Computed values

GeSc2SeTe3 (Imm2) ((001) plane strained biaxially by -3.6%) was studied in PBE, where its lattice constant a equals 5.603 Å, its lattice constant b equals 5.678 Å, its lattice constant c equals 11.82 Å, its density equals 5.512 g/cm³, its mean distance to the nearest neighbour equals 2.737 Å and its shortest distance from Se to its first shell of neighbours equals 2.533 Å. Within MACE-MPA-0 (machine-learned potential), ZrY2PbO6 (R32) is found to have a lowest optical phonon at the zone centre (negative if imaginary) of -260.1 cm⁻¹. CoPtIr2Si4 (Pm) was studied in LDA (remark: doubtful: it includes the strain energy of another functional's geometry), where its formation energy equals -0.72 eV/atom. monoclinic Cr3Te4 was studied in HSE06, where its largest spin moment on one atom equals 3.644 μB. As measured, it has an ordered moment of 2.68 μB (monoclinic, single crystal, for Cr, 3 K, field-dependent magnetization M(H)).